First-principles data

At the rigid-ion Morse (force field) level, cubic perovskite strontium tin oxide (under an applied pressure of 5 GPa) shows a V/N of 13.1 Å^3/atom. When SrSnO3 (Pnma) at ambient pressure is measured, the volume is 13.13 Å³/atom (diffraction).